DFT results

| crystal | symmetry | system | method | remark | result | lab value |
|---|---|---|---|---|---|---|
| ordered ZnS0.25Se0.75 | I-42m, #121 | - | GLLB-SC | - | hole effective mass mh* harmonically averaged over directions 0.302 mₑ | - |
| Pt2Cu3Au3 | P2/c | 2 + 2 superlattice | DFT-PBEsol | - | density of states within about 0.4 eV of the Fermi energy 0.393 states/eV per atom | - |
| antifluorite dimagnesium silicide | - | - | OFR2 | - | V/N 20.9 Å3/atom | volume 21.34 Å³/atom (diffraction) |
| Ba2AlGaSn2H2 | P3m1 | 2 + 2 superlattice | PET-MAD-S 1.6 (machine-learned potential) | - | ΔEf -0.62 eV per atom | - |
| ordered KZr0.5Ti0.5O3 | Cm, #8 | m/n superlattice, m = 1, n = 1 | DFT-r2SCAN | - | V/N 13.4 Å3/atom | - |
| Nb2SnSiAs2 | P21/m | 2 + 2 superlattice | PET-OMat-S (machine-learned potential) | - | G_Hill 73.32 GPa; Young's modulus (Voigt–Reuss–Hill average) 184.4 GPa; isotropic Poisson ratio (VRH) 0.258; polycrystalline longitudinal sound velocity 5.539 km/s; transverse elastic wave velocity in the polycrystal 3.165 km/s; Debye temperature from elastic constants 397.8 K | - |
| HfNiAuAl | P-3m1 | - | r2SCAN-L | - | density of states within about 0.4 eV of the Fermi energy 0.448 states/eV per atom | - |
| NiAs-type aluminium arsenide | P6_3/mmc, #194 | - | DFT-PBEsol | - | V/N 18.0 Å3/atom | AlAs (F-43m): volume 22.67 Å³/atom (diffraction) |
| Ba2HgSn | P4/mmm, #123 | - | DFT-PBEsol | - | V/N 35.9 Å3/atom | - |
| CuCNSe | P6_3mc, #186 | - | DFT-HSE06 | - | me* 0.46 mₑ | - |
| Ba2MgCu3Sb2P2 | Pm, #6 | m/n superlattice, m = 2, n = 2 | DFT-r2SCAN | doubtful: this method may have relaxed the cell to another structure than the given one | density of states within about 0.4 eV of the Fermi energy 0.223 states/eV per atom | - |
| ordered CrRuFeIn0.5Ga0.5 | P-4m2, #115 | m/n superlattice, m = 1, n = 1 | DFT (LDA) | - | density of states within about 0.4 eV of the Fermi energy 1.036 states/eV per atom; DOS spin polarization near EF 65.11 %; largest local spin magnetic moment μ_spin 1.748 μ_B | - |
| copper antimony ditelluride (CuSbTe2) | R-3m, #166 | - | MACE-MPA-0 (machine-learned potential) | - | ΔEf 0.08 eV per atom | - |
| Ga2RuIr | Fm-3m | - | SevenNet-l3i5 (machine-learned potential) | - | ΔEf -0.41 eV per atom | - |
| SnPbSb2O4ICl | Cm, #8 | m/n superlattice, m = 2, n = 2 | MS2 | - | computed band-gap energy 1.60 eV | - |
| HfTaS2Se2 | Cm, #8 | - | r2SCAN+rVV10 | - | density of states within about 0.4 eV of the Fermi energy 0.361 states/eV per atom | - |
| BaNiS3 | P6_3/mmc, #194 | - | PET-OMat-S (machine-learned potential) | - | V/N 22.0 Å3/atom | - |
| Co2NiAl | Fm-3m, #225 | - | TM | doubtful: it includes the strain energy of another functional's geometry | ΔEf -0.23 eV per atom | - |
| AgCuCdSnSe2S2 | P-4, #81 | m/n superlattice, m = 2, n = 2 | DFT-r2SCAN | - | 50th-percentile optical transition energy 3.111 eV | - |
| Hf2Ti2Fe3Ir | P4mm, #99 | m/n superlattice, m = 2, n = 2 | PBEsol+SOC | - | largest local spin magnetic moment μ_spin 0.546 μ_B; maximum on-site orbital magnetic moment (absolute value) 0.010 μ_B | - |
| ordered InAl0.5Ga0.5Se3 | R3m, #160 | m/n superlattice, m = 2, n = 2 | r2SCAN+D3(BJ) | - | V/N 25.4 Å3/atom | - |
| IrIn2Sn2 | Aea2, #41 | m/n superlattice, m = 1, n = 1 | DFT-r2SCAN | doubtful | V/N 24.3 Å3/atom | - |
| ordered Hf0.5Zr0.5S0.5Se1.5 | Pm, #6 | - | rev-vdW-DF2 | - | strong-absorption onset (α = 10 μm⁻¹) 1.371 eV; reflectance at 589 nm 53.05 %; real part of the complex refractive index at 589 nm 3.253; 589 nm extinction coefficient 3.102; real part of the complex refractive index at 193 nm 1.760; 193 nm extinction coefficient 1.867 | - |
| Mg4Ag6InHg | P21/m | 2 + 2 superlattice | MACE-MPA-0 (machine-learned potential) | - | G_Hill 15.01 GPa; Young's modulus (Voigt–Reuss–Hill average) 41.65 GPa; isotropic Poisson ratio (VRH) 0.388; polycrystalline longitudinal sound velocity 3.244 km/s; transverse elastic wave velocity in the polycrystal 1.391 km/s; Debye temperature from elastic constants 175.7 K | - |